Calculated properties

α-rhombohedral boron
functional: PBEsol
theoretical smallest direct gap: 1.671 eV
experiment: B (amorphous): smallest direct gap 2.08 eV (298 K, onset of direct absorption, tentative assignment, 0.37 um film, optical absorption)

MgHgSe2 in P3m1
functional: HSE06@PBE
theoretical smallest direct gap: 1.091 eV

LiF (lithium fluoride), +2% biaxial strain in the (111) plane, other dimensions held
functional: GW (G0W0 from LDA)
theoretical smallest direct gap: 13.60 eV
experiment: unstrained LiF (Fm-3m): band gap 13.6 eV (direct, at zone centre)

cubic KTaO₃ (KTO) in Pm3̄m, #221, +1.5% biaxial strain in the (001) plane
functional: rev-vdW-DF2
theoretical smallest direct gap: 2.797 eV
experiment: unstrained KTaO3 (Pm-3m): smallest direct gap 4.35 eV (single crystal, spectroscopic ellipsometry)

CaO (quicklime), at 15 GPa
functional: GW (G0W0 from PBE)
theoretical smallest direct gap: 6.261 eV
experiment: CaO (NaCl type, Fm-3m) at ambient pressure: smallest direct gap 6.88 eV (single crystal, 2 K, direct gap at X point)

zinc-blende BP in F-43m, at 5 GPa
functional: PBE
theoretical smallest direct gap: 3.446 eV
experiment: BP (F-43m): smallest direct gap 4.25 eV (film, photo- and electroreflectance)

rhombohedral AlBNAs in R3m, #160
functional: HSE06+D3(BJ)
theoretical smallest direct gap: 1.457 eV

cubic antiperovskite Ca₃NSb, -3% biaxial strain in the (111) plane
functional: revPBE+D3(BJ)
theoretical smallest direct gap: 0.243 eV

hexagonal BN (boron nitride) in P6̄m2, #187, -3% biaxial strain in the (0001) plane
functional: LDA
theoretical smallest direct gap: 4.415 eV
experiment: BN (hexagonal (layered), P63/mmc): smallest direct gap 6.42 eV (film, 300 K, photocurrent excitation spectroscopy)

rhombohedral MgGeN₂ (magnesium germanium nitride) in R3m, #160, -1.5% biaxial strain in the (0001) plane
functional: optB88-vdW
remark: doubtful: the gap is so narrow that the bands may be crossed or inverted
theoretical smallest direct gap: 0.112 eV
experiment: MgGeN2 (Pna21): band gap 4.28 eV (film, optical transmittance)

zincblende aluminium phosphide in F4̄3m, #216, +2% uniaxial strain along [111], other dimensions held
functional: HSE06@PBE
theoretical smallest direct gap: 3.883 eV
experiment: unstrained AlP (F-43m): smallest direct gap 3.6 eV (298 K)

orthorhombic silicon disulfide, +2.4% uniaxial strain along [100]
functional: r2SCAN+rVV10
theoretical smallest direct gap: 3.404 eV

rhombohedral KLaS₂ (potassium lanthanum sulfide) in R3̄m, #166, +1.5% biaxial strain in the (0001) plane
functional: HSE06@PBE
theoretical smallest direct gap: 3.935 eV

Ga2AlP3 in I-4m2
functional: HSE06@PBE
theoretical smallest direct gap: 2.496 eV

CdTe (cadmium telluride), +1.5% biaxial strain in the (001) plane, other dimensions held
functional: PW91
theoretical smallest direct gap: 0.577 eV
experiment: unstrained CdTe (sphalerite, F-43m): band gap 1.5 eV (at Γ)

zincblende boron arsenide
functional: PBE+D3(BJ)
theoretical smallest direct gap: 3.281 eV
experiment: smallest direct gap 4.12 eV (zinc blende, 300 K, spectroscopic ellipsometry)